tetragonal Sn3Si (space group I-42d) was studied in r2SCAN, where its volume equals 31 Å³/atom. hexagonal Hf4Ni3Pd9 (space group P-6m2) was studied in r2SCAN, where its volume equals 15 Å³/atom. Within LDA, hexagonal YNi2 (space group P6/mmm) is found to have a volume of 16 Å³/atom. In the lab, YNi2 (Fd-3m) shows a volume of 15.43 Å³/atom (diffraction). orthorhombic Pt5Cd2AlSi7 (space group Cmm2) was studied in r2SCAN, where its volume equals 17 Å³/atom. Within r2SCAN, trigonal BiBeO(PO4) (space group P31) is found to have a volume of 12 Å³/atom. Within r2SCAN+rVV10, monoclinic CrUO6 (space group C2/m) is found to have a volume of 15 Å³/atom. Within r2SCAN, tetragonal Sc2CF (space group I41/amd) is found to have a volume of 13 Å³/atom. triclinic NaGdCuGe24Si32P5 (space group P1) was studied in r2SCAN, where its volume equals 21 Å³/atom. Within r2SCAN+U, ZnAl2SiO6 (space group R3) is found to have a volume of 9 Å³/atom. Within r2SCAN+rVV10, KSnSiP2 (space group C2/m) is found to have a volume of 27 Å³/atom. kesterite Cu2ZnSiS4 was studied in r2SCAN, where its volume equals 18 Å³/atom. In the lab, Cu2ZnSiS4 (Pmn21) shows a volume of 18.26 Å³/atom (296 K, diffraction). Y2Pd (space group Pnma) was studied in PBEsol, where its volume equals 24 Å³/atom. Within r2SCAN, pyrochlore Tl2Ru2O7 is found to have a volume of 12 Å³/atom. Within r2SCAN+U, monoclinic VP2O7 (space group P21) is found to have a volume of 13 Å³/atom. In experiments on it, the volume is 12.38 Å³/atom (diffraction). Within r2SCAN+rVV10, monoclinic Bi4NbO7Cl3 (space group Pc) is found to have a volume of 17 Å³/atom. Within r2SCAN+U, monoclinic Cr8PaTiSn7As7O48 (space group C2) is found to have a volume of 11 Å³/atom. tetragonal Mg2RuRh (space group I4/mmm) was studied in r2SCAN, where its volume equals 15 Å³/atom. Within r2SCAN+U, orthorhombic WSi2O6 (space group Pbcn) is found to have a volume of 12 Å³/atom. Nb3C2HS (space group P-3m1) was studied in r2SCAN, where its volume equals 12 Å³/atom. cubic Be2C (space group Fm-3m) was studied in r2SCAN, where its volume equals 7 Å³/atom. As measured, it has a volume of 6.77 Å³/atom (diffraction). Within r2SCAN, orthorhombic Sc3Ni (space group Pnma) is found to have a volume of 21 Å³/atom. monoclinic NaTaW2MoO12 (space group C2/c) was studied in HSE06, where its volume equals 16 Å³/atom. monoclinic Ca6Bi2S3 (space group C2/m) was studied in r2SCAN+rVV10, where its volume equals 30 Å³/atom. cubic MgCr2O7 (space group Pa-3) was studied in r2SCAN, where its volume equals 16 Å³/atom. Within r2SCAN, trigonal Sc2Zr3PbB8Bi (space group P3m1) is found to have a volume of 14 Å³/atom. Within r2SCAN, hexagonal Ti2PSe2 (space group P63mc) is found to have a volume of 20 Å³/atom. Mo2Pd (space group C2/m) was studied in r2SCAN, where its volume equals 15 Å³/atom. Within r2SCAN, rhombohedral Sc2VRe3 (space group R-3m) is found to have a volume of 17 Å³/atom. cubic Rh2CoAl (space group Fm-3m) was studied in r2SCAN, where its volume equals 13 Å³/atom. Within r2SCAN+D4, trigonal BPO4NH3 (space group P3) is found to have a volume of 9 Å³/atom. Within r2SCAN, VSbO5 (space group P-1) is found to have a volume of 14 Å³/atom. Pb4TeBr6 (space group Imm2) was studied in r2SCAN+rVV10, where its volume equals 31 Å³/atom.